First-principles data

With PBE+D3(BJ), we obtain for hexagonal MoSSe [P-6m2] (+3% biaxial strain in the (0001) plane, other dimensions held) a strain energy of 24.20 meV atom⁻¹ and a mean biaxial stress (tension positive) of 6.798 GPa.

In the lab, GaP (F-43m) shows a shear modulus of 56.5 GPa, a Young's modulus of 142 GPa, a C11 of 141.2 GPa (single crystal, 300 K), a C12 of 62.03 GPa and a C44 of 70.47 GPa (single crystal, 300 K). With PBE, we obtain for GaP a shear modulus (VRH average) of 51.23 GPa, a Hill Young's modulus E_H of 125.2 GPa, an elastic constant C11 of 123.5 GPa, an elastic constant C12 of 50.95 GPa and an elastic constant C44 of 64.53 GPa.

Calculations on rhombohedral CsAuF2 [R-3m] with LDA (remark: doubtful: the gap is so narrow that the bands may be inverted) yield a m_e* of 0.54 mₑ.

With PBE, we obtain for rhombohedral La2CF [R-3m] a density of states within about 0.2 eV of the Fermi energy of 0.366 states/eV per atom and a ⟨v_F⟩ of 5.569 10⁵ m/s.

With LDA, we obtain for cubic ZnIr [Pm-3m] a theoretical energy gap of 0.00 eV.

With PBE, we obtain for orthorhombic SnCd2F6 [Cmcm] an atomic volume of 14.8 A^3/atom.

In experiments on unstrained Hf3Ni2Si3 (Cmcm), the volume is 15.35 Å³/atom (diffraction). Calculations on orthorhombic Hf3Ni2Si3 [Cmcm] (+1% biaxial strain in the (001) plane) with MACE-MPA-0 (machine-learned potential) yield an atomic volume of 15.5 A^3/atom.

Calculations on trigonal YScF6 [P-3m1] with PBEsol (remark: doubtful) yield a hole effective mass m_h* harmonically averaged over directions of 3.107 mₑ.